Computed values

Formula	Symmetry	Case	Functional	Volume per atom [Å³/atom]	experiment
MgZn6S7	R3m, #160	-	HSE06	20.2	-
SbP5	Cm, #8	under biaxial strain of -4.5% in the (001) plane	r2SCAN+D3(BJ)	19.2	-
L10 CoPt	P4/mmm	-	EAM (force field)	12.9	volume 13.34 Å³/atom (diffraction)
ScZrRuIn	P4mm, #99	-	r2SCAN	19.6	-